| Compound | Space group | System | experiment | Theory | Remark | Result |
|---|---|---|---|---|---|---|
| tetragonal PbTe2 | I4/mcm | phosphorus-on-tellurium substitution, 1 out of 16 | - | rSCAN | doubtful: it includes the strain energy of another functional's geometry | substitutional energy 0.9 eV |
| BaAgSb | P63/mmc | - | a = 4.837, c = 9.177 Å (diffraction) | r2SCAN | - | unit cell dimension a 4.866 Å; length of lattice vector c 9.314 Å |
| trigonal In5GaP5As | P3m1 | germanium-on-phosphorus substitution (site 4 of 5), 1 out of 20 | - | optPBE-vdW | doubtful: the moment doesn't fit the electron count, so bands are partly filled on this k-mesh | total spin moment ms of the cell 0.556 μ_B; maximum local spin moment 0.094 μ_B |
| CoIn8 | P31m | Pb substituting for In (next to 9 In), 1 in 24 | - | vdW-DF2 | - | electronic DOS in a window of about ±0.4 eV centered on the Fermi energy 0.529 states/eV per atom |
| triclinic Cs2SnHg2Te4 | P-1 | neutral mercury antisite on the tin site, 36 atoms/cell | - | PBEsol | - | theoretical largest energy gap near the Fermi level 0.505 eV; theoretical HOMO-LUMO gap 0.505 eV |
| tetragonal MgZnS2 | I-42d | - | - | PET-OMAD-S (machine-learned potential) | - | V/N 21 Å3/atom |
| SrMg9Y2 | C2/m | Ca substituting for Mg (site 2 of 3), 1 in 27 | - | PBEsol | - | electronic DOS in a window of about ±0.4 eV centered on the Fermi energy 0.860 states/eV per atom |
| Cr3Si-type V3Ni | - | - | band gap 0 eV (A15, a metal, no gap) | HSE12s | - | theoretical band gap 0.0 eV |
| orthorhombic ZrSnSe4 | Cmc2_1 | isolated sheet, 3L | - | MS-PBEl | - | theoretical minimum direct energy gap 0.767 eV |
| tetragonal YAu2Si2 | I4/mmm | neutral vacant yttrium site, 25-atom host supercell, chemical potentials taken from the elemental phases | - | PET-OMat-S (machine-learned potential) | - | formation enthalpy 3.4 eV |
| SrAgBi | F-43m | (110) surface, 7.5 Å film | - | HSE06 | - | ionization potential (IP) 4.0 eV |
| hexagonal MgPtSn | P-62m | (10-10) slab, d_slab = 4.3 Å | - | r2SCAN | doubtful | electronic DOS in a window of about ±0.2 eV centered on the Fermi energy 0.340 states/eV per atom |
| FeCoPtNi | R3m | - | - | EAM (force field) | - | frequency of the lowest Γ-point optical mode (negative values denote imaginary frequencies) 60.03 cm⁻¹ |
| LiCd2AlSe4 | I-4 | Sn substituting for Al, 1 in 5 | - | r2SCAN | - | substitutional energy 2.4 eV |
| monoclinic CaP2O4H4 | C2/c | nitrogen-on-oxygen substitution (2-fold site), 1 out of 16 | - | rVV10 | - | total spin moment ms of the cell 1 μ_B; maximum local spin moment 0.522 μ_B |
| La3Pd6Zn2Al | - | thin (10-10)-oriented layer, thickness: approx. 10 Å, indexing: ordered cell, substitution: Y for outermost La | - | HSE06 | doubtful: the cells may differ in a second way, such as a distortion that only some of them made, so their differences needn't come from the stated change | electronic DOS in a window of about ±0.2 eV centered on the Fermi energy 0.352 states/eV per atom |
| trigonal InAlNSb | P3m1 | neutral vacant indium site, 36 atoms/cell | - | MS-PBEl | - | electronic DOS in a window of about ±0.4 eV centered on the Fermi energy 0.193 states/eV per atom |
| SrAcO2I | I4mm | - | - | PBEsol | - | second-order elastic constant C13 17.12 GPa; second-order elastic constant C33 40.53 GPa; second-order elastic constant C44 6.99 GPa; Poisson's ratio (Hill) 0.291 |
| Zr2CoGa3 | - | (10-10) film, about 9 Å thick (on the ordered crystal's own axes), with Sn for the outermost Ga | - | PBEsol | - | electronic DOS in a window of about ±0.2 eV centered on the Fermi energy 0.941 states/eV per atom |
| Au4InSb | P2/c | Cd substituting for Au (site 1 of 2), 1 in 16 | - | HSE06 | - | electronic DOS in a window of about ±0.4 eV centered on the Fermi energy 0.294 states/eV per atom |
| Pd4Ag5 | I4/mmm | (001) surface, 7.9 Å film | - | HSE12s | - | electron work function 4.6 eV |
| orthorhombic AgInBi | Immm | - | - | PBEsol | without LO-TO splitting | highest Γ-point phonon frequency 171 cm⁻¹ |
| trigonal Ti3S5Te | P31m | - | - | vdW-DF-cx | doubtful: it includes the strain energy of another functional's geometry | formation enthalpy -1.5 eV atom⁻¹ |
| monoclinic KReO4 | C2/c | strontium-on-potassium substitution, 1 out of 4 | - | r2SCAN | - | unit cell dimension a 7.933 Å; lattice parameter b 12.32 Å; length of lattice vector c 5.604 Å; mean dopant-site bond length (CN = 8) 2.644 Å; lattice volume change on a per-atom basis -4.662 % |
| monoclinic Y3ScPt4Ag4 | Cm | - | - | PET-MAD-S 1.6 (machine-learned potential) | doubtful | mixing energy relative to YPtAg and ScPtAg in the Cmcm structure 11.79 meV per atom |
| MoO3-II | P2_1/m | ruthenium-on-molybdenum substitution, 1 out of 8 | - | LDA | - | total spin moment ms of the cell 2 μ_B; maximum local spin moment 0.953 μ_B |
| tetragonal Sc3NiAu2 | P4/mmm | - | - | optPBE-vdW | - | electronic DOS in a window of about ±0.4 eV centered on the Fermi energy 0.837 states/eV per atom |
| LaFeIrSi2 | I-4m2 | (100) surface, 8.1 Å film | - | HSE06 | - | magnetic moment per atom 0.5 μB/atom |
| hexagonal BaPt2In | P6_3/mmc | (11-20) slab, d_slab = 11.6 Å | - | MACE-MPA-0 (machine-learned potential) | - | surface energy σ 0.8 J/m^2 |
| triclinic Mg2CdZn2Se5 | P1 | neutral vacant selenium site (next to 4 Mg), 30-atom host supercell, chemical potentials taken from the elemental phases | - | HSE06 | doubtful: it includes the strain energy of another functional's geometry | formation enthalpy 4.2 eV |
| monoclinic Ba3Sr3Ta2N6 | Pm | - | - | LAK | doubtful: it includes the strain energy of another functional's geometry | mixing energy relative to Sr3TaN3 and Ba3TaN3 in the Cmcm structure 17.59 meV per atom |
| trigonal GaAl3N3Sb | P3m1 | isolated sheet, 2L | - | r2SCAN | doubtful: the differences between the cells may be largely numerical noise or rounding | electron work function 4.7 eV |